Computed values

Crystal & Symmetry & Case & Functional & Remark & Result & lab value \\
\hline
SrTa2O6 & P4/mmm & +1% biaxial strain in the (001) plane & DFT (r2SCAN) & - & E$_{onset}$ (α = 10 μm⁻¹) 3.834 eV; reflectance at 589 nm 15.12 %; real refractive index (589 nm) 2.272; k (589 nm) 0.000; real refractive index (193 nm) 2.018; k (193 nm) 1.759 & - \\
SnPdTe$_{3}$Se & P3m1, trigonal & (0001) biaxial strain, ε$_{∥}$ = +1.5%, ε$_{⊥}$ = 0 & DFT (r2SCAN) & - & mean nearest-neighbour (NN) spacing 2.824 Å; shortest bond length from Te to its first coordination sphere 2.711 Å; largest Te–ligand distance in the first coordination shell 3.631 Å & - \\
C$_{18}$H$_{12}$N$_{2}$S$_{2}$ & P-1, triclinic & - & r²SCAN+D3(BJ) & - & V/N 10.4 A^3/atom & - \\
cubic stannous telluride & - & -2.4% uniaxial deformation along [001] & rVV10 & - & V/N 32.9 A^3/atom & unstrained SnTe (Fm-3m): volume = 31.45 Å³/atom (diffraction) \\
RhPdO$_{2}$ & R-3m, rhombohedral & -1.6% uniaxial deformation along [0001] & SOGGA & - & density of electronic states g(E) within roughly 0.2 eV on either side of the Fermi level 0.159 states/eV per atom; mean carrier speed at the Fermi energy 5.531 10⁵ m/s; total energy per atom referenced to zero strain 2.700 meV/atom; axial stress under uniaxial loading (tensile positive) -4.584 GPa & - \\
M'-lutetium orthotantalate & - & under biaxial strain of +2% in the (100) plane & DFT-PBEsol & - & m$_{e}$* 1.93 m0 & - \\
MnSnCl$_{6}$ & P312, trigonal & lattice fixed to that of MgSnCl$_{6}$ & MACE-MPA-0 (machine-learned potential) & - & C$_{44}$ 14.58 GPa; isotropic Poisson ratio (VRH) 0.279; polycrystalline longitudinal sound velocity 3.909 km s⁻¹; transverse sound velocity v$_{t}$ of the polycrystalline aggregate 2.163 km s⁻¹; elastic Debye temperature θ$_{D}$ 247.7 K & - \\
Mg$_{4}$AgAl$_{3}$ & P4/mmm, tetragonal & - & r²SCAN+SOC & - & density of electronic states g(E) within roughly 0.2 eV on either side of the Fermi level 0.334 states/eV per atom & - \\
Cs$_{3}$RhF$_{6}$ & Fm-3m, cubic & - & BLYP & doubtful: it includes the strain energy of another functional's geometry & total energy with respect to the C2/m structure 7.75 meV/atom & - \\
IrCr$_{2}$SbO$_{8}$ & Cmmm, orthorhombic & -1.5% uniaxial deformation along [001] & DFT-PBEsol & - & density of electronic states g(E) within roughly 0.4 eV on either side of the Fermi level 0.275 states/eV per atom; DOS spin polarization near E$_{F}$ 79.20 %; highest spin magnetic moment among all atomic sites 2.291 μ_B; total energy per atom referenced to zero strain 2.872 meV/atom; axial stress under uniaxial loading (tensile positive) -5.680 GPa & - \\
tetragonal silicon(IV) sulfide & I-42d, tetragonal & under an applied pressure of 3 GPa & DFT (r2SCAN) & - & hole effective mass (harmonic mean over directions) 0.992 m0 & - \\
ScMnPt$_{2}$ & P4/mmm, tetragonal & under biaxial strain of -1.2% in the (001) plane & WC & doubtful & total energy per atom referenced to zero strain 4.000 meV/atom & - \\
TiCoNi$_{2}$ & P4/mmm, tetragonal & under biaxial strain of -1% in the (001) plane & EAM (force field) & - & total energy per atom referenced to zero strain 1.124 meV/atom; average of the two in-plane principal stresses (tension taken as positive) -1.511 GPa & - \\
AgFeI$_{4}$ & C2, monoclinic & - & DFT-PBEsol & - & cell length a 8.661 Å; b-axis length 11.55 Å; c-axis length 6.126 Å; mass per unit volume 5.129 g/cm³; mean nearest-neighbour (NN) spacing 2.563 Å; β angle of the conventional unit cell 134.8 degrees & - \\
tetragonal pentatungsten trisilicide & - & under biaxial strain of +1.6% in the (110) plane & DFT-PBEsol & - & V/N 14.5 A^3/atom & - \\
Sc$_{3}$Ag$_{2}$Hg & P4/mmm, tetragonal & - & hybrid DFT (HSE06) & - & theoretical band-gap energy 0.00 eV & - \\